Calculated properties

K₂TaSbO₆ (Fm3̄m), temperature: 300; r2SCAN; highest principal lattice thermal conductivity (LTC) at 300 K from an r2SCAN phonon BTE calculation 18.95 W m⁻¹ K⁻¹; lattice contribution to the thermal conductivity at 300 K (directional average, single isotope per element, r2SCAN + BTE) 19.25 W m⁻¹ K⁻¹; Γ_4ph/Γ_total of heat-carrying phonons at 300 K (r2SCAN, BTE) 7.7 %; cutoff MFP giving half of the total lattice thermal conductivity at 300 K by the BTE with the r2SCAN meta-GGA 43.2 nm; κ_L along a at 300 K (BTE, r2SCAN) 18.95 W m⁻¹ K⁻¹; b-axis lattice thermal conductivity at 300 K from the Boltzmann transport equation with r2SCAN 18.95 W m⁻¹ K⁻¹
PbCdSiS₄ (Fdd2), temperature: 300; r2SCAN+rVV10; highest principal lattice thermal conductivity (LTC) at 300 K from an r2SCAN phonon BTE calculation 0.51 W m⁻¹ K⁻¹; lattice contribution to the thermal conductivity at 300 K (directional average, single isotope per element, r2SCAN + BTE) 0.46 W m⁻¹ K⁻¹; Γ_4ph/Γ_total of heat-carrying phonons at 300 K (r2SCAN, BTE) 23.8 %; cutoff MFP giving half of the total lattice thermal conductivity at 300 K by the BTE with the r2SCAN meta-GGA 40.3 nm; κ_L along a at 300 K (BTE, r2SCAN) 0.44 W m⁻¹ K⁻¹; b-axis lattice thermal conductivity at 300 K from the Boltzmann transport equation with r2SCAN 0.44 W m⁻¹ K⁻¹
Cs₃Sc(BO₃)₂ (P2₁), temperature: 300; r2SCAN; highest principal lattice thermal conductivity (LTC) at 300 K from an r2SCAN phonon BTE calculation 0.65 W m⁻¹ K⁻¹; lattice contribution to the thermal conductivity at 300 K (directional average, single isotope per element, r2SCAN + BTE) 0.56 W m⁻¹ K⁻¹; Γ_4ph/Γ_total of heat-carrying phonons at 300 K (r2SCAN, BTE) 17.2 %; cutoff MFP giving half of the total lattice thermal conductivity at 300 K by the BTE with the r2SCAN meta-GGA 11.7 nm; κ_L along a at 300 K (BTE, r2SCAN) 0.63 W m⁻¹ K⁻¹; b-axis lattice thermal conductivity at 300 K from the Boltzmann transport equation with r2SCAN 0.65 W m⁻¹ K⁻¹
SrThAs₂ (R3̄m), temperature: 300, grain: 50; r2SCAN+rVV10; highest principal lattice thermal conductivity (LTC) at 300 K from an r2SCAN phonon BTE calculation 9.94 W m⁻¹ K⁻¹; lattice contribution to the thermal conductivity at 300 K (directional average, single isotope per element, r2SCAN + BTE) 8.71 W m⁻¹ K⁻¹; Γ_4ph/Γ_total of heat-carrying phonons at 300 K (r2SCAN, BTE) 9.2 %; cutoff MFP giving half of the total lattice thermal conductivity at 300 K by the BTE with the r2SCAN meta-GGA 38.5 nm; κ_L along a at 300 K (BTE, r2SCAN) 9.94 W m⁻¹ K⁻¹; b-axis lattice thermal conductivity at 300 K from the Boltzmann transport equation with r2SCAN 9.94 W m⁻¹ K⁻¹
Al₂SnTe (I4̄2d), temperature: 300; r2SCAN; highest principal lattice thermal conductivity (LTC) at 300 K from an r2SCAN phonon BTE calculation 18.72 W m⁻¹ K⁻¹; lattice contribution to the thermal conductivity at 300 K (directional average, single isotope per element, r2SCAN + BTE) 19.08 W m⁻¹ K⁻¹; Γ_4ph/Γ_total of heat-carrying phonons at 300 K (r2SCAN, BTE) 12.0 %; cutoff MFP giving half of the total lattice thermal conductivity at 300 K by the BTE with the r2SCAN meta-GGA 232.7 nm; κ_L along a at 300 K (BTE, r2SCAN) 18.72 W m⁻¹ K⁻¹; b-axis lattice thermal conductivity at 300 K from the Boltzmann transport equation with r2SCAN 18.72 W m⁻¹ K⁻¹
HfMo2O8 (C2/m), temperature: 300; r2SCAN+rVV10; highest principal lattice thermal conductivity (LTC) at 300 K from an r2SCAN phonon BTE calculation 3.29 W m⁻¹ K⁻¹; lattice contribution to the thermal conductivity at 300 K (directional average, single isotope per element, r2SCAN + BTE) 2.36 W m⁻¹ K⁻¹; Γ_4ph/Γ_total of heat-carrying phonons at 300 K (r2SCAN, BTE) 20.0 %; cutoff MFP giving half of the total lattice thermal conductivity at 300 K by the BTE with the r2SCAN meta-GGA 12.8 nm; κ_L along a at 300 K (BTE, r2SCAN) 2.20 W m⁻¹ K⁻¹; b-axis lattice thermal conductivity at 300 K from the Boltzmann transport equation with r2SCAN 3.29 W m⁻¹ K⁻¹
Cd4In6Sb12Te (I-43m), temperature: 300; r2SCAN; highest principal lattice thermal conductivity (LTC) at 300 K from an r2SCAN phonon BTE calculation 2.83 W m⁻¹ K⁻¹; lattice contribution to the thermal conductivity at 300 K (directional average, single isotope per element, r2SCAN + BTE) 2.85 W m⁻¹ K⁻¹; Γ_4ph/Γ_total of heat-carrying phonons at 300 K (r2SCAN, BTE) 11.6 %; cutoff MFP giving half of the total lattice thermal conductivity at 300 K by the BTE with the r2SCAN meta-GGA 175.2 nm; κ_L along a at 300 K (BTE, r2SCAN) 2.83 W m⁻¹ K⁻¹; b-axis lattice thermal conductivity at 300 K from the Boltzmann transport equation with r2SCAN 2.83 W m⁻¹ K⁻¹
sulvanite-type copper vanadium selenide, temperature: 300, grain: 50; r2SCAN+rVV10; highest principal lattice thermal conductivity (LTC) at 300 K from an r2SCAN phonon BTE calculation 7.74 W m⁻¹ K⁻¹; lattice contribution to the thermal conductivity at 300 K (directional average, single isotope per element, r2SCAN + BTE) 7.93 W m⁻¹ K⁻¹; Γ_4ph/Γ_total of heat-carrying phonons at 300 K (r2SCAN, BTE) 13.4 %; cutoff MFP giving half of the total lattice thermal conductivity at 300 K by the BTE with the r2SCAN meta-GGA 129.3 nm; κ_L along a at 300 K (BTE, r2SCAN) 7.74 W m⁻¹ K⁻¹; b-axis lattice thermal conductivity at 300 K from the Boltzmann transport equation with r2SCAN 7.74 W m⁻¹ K⁻¹; vs observed: thermal conductivity = 4.27 W/(m K) (295 K, laser flash)
BaSnGeSbAs (P4₂), temperature: 300; r2SCAN; highest principal lattice thermal conductivity (LTC) at 300 K from an r2SCAN phonon BTE calculation 0.47 W m⁻¹ K⁻¹; lattice contribution to the thermal conductivity at 300 K (directional average, single isotope per element, r2SCAN + BTE) 0.46 W m⁻¹ K⁻¹; Γ_4ph/Γ_total of heat-carrying phonons at 300 K (r2SCAN, BTE) 22.1 %; cutoff MFP giving half of the total lattice thermal conductivity at 300 K by the BTE with the r2SCAN meta-GGA 15.3 nm; κ_L along a at 300 K (BTE, r2SCAN) 0.47 W m⁻¹ K⁻¹; b-axis lattice thermal conductivity at 300 K from the Boltzmann transport equation with r2SCAN 0.47 W m⁻¹ K⁻¹
Cs₃VSe₄ (Pnma), temperature: 300; r2SCAN; highest principal lattice thermal conductivity (LTC) at 300 K from an r2SCAN phonon BTE calculation 0.26 W m⁻¹ K⁻¹; lattice contribution to the thermal conductivity at 300 K (directional average, single isotope per element, r2SCAN + BTE) 0.22 W m⁻¹ K⁻¹; Γ_4ph/Γ_total of heat-carrying phonons at 300 K (r2SCAN, BTE) 29.0 %; cutoff MFP giving half of the total lattice thermal conductivity at 300 K by the BTE with the r2SCAN meta-GGA 2.3 nm; κ_L along a at 300 K (BTE, r2SCAN) 0.19 W m⁻¹ K⁻¹; b-axis lattice thermal conductivity at 300 K from the Boltzmann transport equation with r2SCAN 0.26 W m⁻¹ K⁻¹
RbGaP₂ (P2₁), temperature: 300; r2SCAN; highest principal lattice thermal conductivity (LTC) at 300 K from an r2SCAN phonon BTE calculation 2.71 W m⁻¹ K⁻¹; lattice contribution to the thermal conductivity at 300 K (directional average, single isotope per element, r2SCAN + BTE) 2.22 W m⁻¹ K⁻¹; Γ_4ph/Γ_total of heat-carrying phonons at 300 K (r2SCAN, BTE) 7.3 %; cutoff MFP giving half of the total lattice thermal conductivity at 300 K by the BTE with the r2SCAN meta-GGA 29.3 nm; κ_L along a at 300 K (BTE, r2SCAN) 2.70 W m⁻¹ K⁻¹; b-axis lattice thermal conductivity at 300 K from the Boltzmann transport equation with r2SCAN 2.67 W m⁻¹ K⁻¹
Zn3WN4 (Pmn21); r2SCAN; highest principal lattice thermal conductivity (LTC) at 300 K from an r2SCAN phonon BTE calculation 41.30 W m⁻¹ K⁻¹
NaAlSn5 (P1), temperature: 300; r2SCAN+rVV10; highest principal lattice thermal conductivity (LTC) at 300 K from an r2SCAN phonon BTE calculation 1.38 W m⁻¹ K⁻¹; lattice contribution to the thermal conductivity at 300 K (directional average, single isotope per element, r2SCAN + BTE) 1.19 W m⁻¹ K⁻¹; Γ_4ph/Γ_total of heat-carrying phonons at 300 K (r2SCAN, BTE) 20.9 %; cutoff MFP giving half of the total lattice thermal conductivity at 300 K by the BTE with the r2SCAN meta-GGA 78.7 nm; κ_L along a at 300 K (BTE, r2SCAN) 1.06 W m⁻¹ K⁻¹; b-axis lattice thermal conductivity at 300 K from the Boltzmann transport equation with r2SCAN 1.32 W m⁻¹ K⁻¹
Mg₃BeSe₄ (I4̄2m), temperature: 300; r2SCAN+rVV10; highest principal lattice thermal conductivity (LTC) at 300 K from an r2SCAN phonon BTE calculation 18.55 W m⁻¹ K⁻¹; lattice contribution to the thermal conductivity at 300 K (directional average, single isotope per element, r2SCAN + BTE) 19.43 W m⁻¹ K⁻¹; Γ_4ph/Γ_total of heat-carrying phonons at 300 K (r2SCAN, BTE) 12.1 %; cutoff MFP giving half of the total lattice thermal conductivity at 300 K by the BTE with the r2SCAN meta-GGA 144.7 nm; κ_L along a at 300 K (BTE, r2SCAN) 18.55 W m⁻¹ K⁻¹; b-axis lattice thermal conductivity at 300 K from the Boltzmann transport equation with r2SCAN 18.55 W m⁻¹ K⁻¹
Bi2SeS2 (R3m); r2SCAN+rVV10; highest principal lattice thermal conductivity (LTC) at 300 K from an r2SCAN phonon BTE calculation 2.88 W m⁻¹ K⁻¹
InGaAlSb₃ (Imm2); r2SCAN+rVV10; highest principal lattice thermal conductivity (LTC) at 300 K from an r2SCAN phonon BTE calculation 17.10 W m⁻¹ K⁻¹